Crystal	Symmetry	Case	observed	Method	Remark	Result
Tl2Na2PBr	P4mm	-	-	GGA-PBEsol	doubtful: it includes the strain energy of another functional's geometry	E_form -0.40 eV per atom
NbMnSi	P-62m	+3% (0001) biaxial strain	-	DFT-LDA	-	net spin moment 0.17 Bohr magnetons per atom
ZrWNi	Imma	opposite spins on successive (110) layers	-	GGA-PBE	-	net spin moment 0.00 Bohr magnetons per atom
Fe2CoPd	P4/mmm	-	-	rVV10	-	calculated bandgap 0.00 eV
Ge (germanium)	-	two-dimensional crystal	-	DFT-LDA	-	electronic DOS in a window of about ±0.2 eV centered on the Fermi energy 0.123 states/eV per atom
ordered Hf0.75Zr0.25S2	P-4m2	-	-	vdW-DF-cx	-	harmonic average of the effective mass of holes over crystal directions 0.370 m₀
SrMg2Sb2	P-3m1	-	density = 4.2 g/cm³ (Al2CaSi2 type, X-ray density), a = 4.701, c = 7.822 Å (polycrystal, powder X-ray diffraction)	GGA-PBE	-	density 4.093 g/cc; average nearest-neighbor distance 2.995 Å; a 4.751 Å; lattice parameter c 7.882 Å; Sb-site bond length averaged over the 4 nearest neighbours 2.900 Å
GaVTe4	P2/m	-	-	optB88-vdW	-	electronic DOS in a window of about ±0.4 eV centered on the Fermi energy 0.609 states/eV per atom; maximum atom-resolved spin moment 1.076 μ_B